Calculated properties

Ga-doped (10^15.4 cm⁻³) SiGe with x_Ge = 5% and a growth temperature of 700 °C by VASP (PBEsol with hybrid band edges) (remark: an upper limit) => log10 of the compensating charge concentration in cm⁻³ 12
YCoC2(100) slab in #38 by RPBE => N adsorption energy (RPBE) 0.00 eV
NiInGe in #166 by DFT (r2SCAN) => calculated energy band gap 0.00 eV
BaThIr in #63 by r2SCAN+rVV10 => cell volume per atom 34.3 Å^3/atom
L12 LuPd3 by DFT (r2SCAN) => calculated energy band gap 0.00 eV; vs measured: band gap 0 eV (a metal, no gap)
ThAuSi in #187 by DFT (r2SCAN) => ρ_calc 11.36 g cm⁻³, formation energy with respect to competing phases -27 meV per atom, cohesion energy 5.53 eV atom⁻¹, total DOS at the Fermi energy 0.76 per eV per atom
EuGd2O4Cl in #119 by DFT (r2SCAN) (remark: the magnetic order is undecided) => largest atom-resolved magnetic moment 6.80 Bohr magnetons, magnetisation μ_0M 0.00 T, energy of the lowest non-ferromagnetic order relative to the ferromagnetic state -4.5 meV per magnetic atom
KAg2Si2 in #139 by DFT (PBE) => formation energy from the elements 0.07 eV atom⁻¹
solid solution of 16 mol% GaP in GaAs, Be-doped at a level of 10^18.8 cm⁻³, after growth at 1000 °C with anion share 0.58 by HSE (33% exact exchange) defect energies in mass action => log₁₀(p/cm⁻³) 18.77, solid solubility as log10(atoms/cm³) 20.22, thermodynamic supersaturation -0.699 eV
Co Σ5(210) with two B by our DFT code (PBE) => grain-boundary energy γ_GB -0.403 J/m2, energy of segregation -1.52 eV per solute, grain boundary expansion 0.458 Å
half-Heusler titanium nickel stannide in #216 by r2SCAN+rVV10 => ρ_calc 7.33 g cm⁻³, formation energy with respect to competing phases -134 meV per atom, cohesion energy 5.03 eV atom⁻¹; vs measured: density 7.14 g/cm³ (AgAsMg type, powder, X-ray density)
La2OsSiAs in #12 by DFT (r2SCAN) => formation energy from the elements -0.96 eV atom⁻¹
PdPt4SnP in #123 by DFT (r2SCAN) => ρ_calc 15.58 g cm⁻³, formation energy with respect to competing phases 5 meV per atom, cohesion energy 5.24 eV atom⁻¹, total DOS at the Fermi energy 0.32 per eV per atom
MgO: MgO with 1 C and 2 O added, and 2 Mg removed, in charge state −2, structure 098f66 by our DFT code (PBEsol) => energy difference ΔE with respect to the starting configuration 0.51 eV
CaAl2Se4 in #66 by DFT (r2SCAN) => formation energy from the elements -1.40 eV atom⁻¹
bismuth tellurium iodide in #156 by r2SCAN+D4 => ρ_calc 6.57 g cm⁻³, formation energy with respect to competing phases -31 meV per atom; vs measured: density 6.91 g/cm³ (experimental density)